Calculated properties

Y3O (R-3c, no. 167) / PBEsol / atomic volume 22.4 Å³ per atom
ZrVN2 (Pmma, no. 51) / PBEsol / atomic volume 10.2 Å³ per atom
h-BN-type MgO, (11-20) plane strained biaxially by -1.5% / r²SCAN / atomic volume 10.8 Å³ per atom [experiment: unstrained MgO (Fm-3m): volume = 9.34 Å³/atom (diffraction)]
ordered SrScIn0.75Ga0.25 (I4mm, no. 107) / PBEsol / atomic volume 30.3 Å³ per atom
Ru3Zn (P4/mmm) / PBEsol / atomic volume 13.4 Å³ per atom
HfPbGe2O8 (P2/m) / PBEsol / atomic volume 11.3 Å³ per atom
hexagonal Na3Sb (P63/mmc, no. 194), under an applied pressure of 2 GPa / HSE06 / atomic volume 26.8 Å³ per atom [experiment: Na3Sb (P63/mmc) at ambient pressure: volume = 29.48 Å³/atom (diffraction)]
Ag4S3 (I41/amd, no. 141) / r²SCAN / atomic volume 24.3 Å³ per atom
YScInN3 (I4mm), +1.6% biaxial strain in the (001) plane / LDA / atomic volume 12.8 Å³ per atom
WSn2S5Te (P3m1, no. 156) / HSE06+D3(BJ) / atomic volume 20.4 Å³ per atom
Ge2SiC (P-4m2) / PBEsol / atomic volume 16.3 Å³ per atom
CaSb2ZrO6 (R3, no. 146) / TM / atomic volume 15.9 Å³ per atom
Ta2MoN3 (R32) / vdW-DF3-opt1 / atomic volume 10.5 Å³ per atom
Al3B2As5 (R3m, no. 160) / PBEsol / atomic volume 19.1 Å³ per atom
CoNi3Ga4Ge4 (I-42m, no. 121), uniaxial strain ε = -2.4% along [110] / r2SCAN+rVV10 / atomic volume 14.0 Å³ per atom
AlSnO3 (P-31m, no. 162) / MS-B86bl / atomic volume 14.2 Å³ per atom
ordered In0.25Ga0.25Al0.5Sb0.5As0.5 (Cm, no. 8) / r²SCAN / atomic volume 27.2 Å³ per atom
Eu4O4SeS (C2/m) / r²SCAN / atomic volume 18.1 Å³ per atom
ordered GaP0.2As0.2Sb0.6 (R3m, no. 160), uniaxial strain ε = +1.5% along [11-20] / PET-OMat-S (machine-learned potential) / atomic volume 27.1 Å³ per atom
ordered CaSe0.5Te0.5 (R-3m, no. 166) / MACE-MPA-0+D3(BJ) (machine-learned potential) / atomic volume 28.2 Å³ per atom
Heusler FeCo2Ge (Fm-3m, no. 225), uniaxial strain ε = +1.6% along [111] / HISS / atomic volume 11.7 Å³ per atom
ordered Zr0.5Ti0.5SeTe (P3m1, no. 156), uniaxial strain ε = -1% along [11-20] / rVV10 / atomic volume 27.0 Å³ per atom
BaAg2ZnSn (Imm2, no. 44) / r²SCAN / atomic volume 24.9 Å³ per atom
Sr2MoO5 (C2, no. 5), under an applied pressure of 6 GPa / PBEsol / atomic volume 15.5 Å³ per atom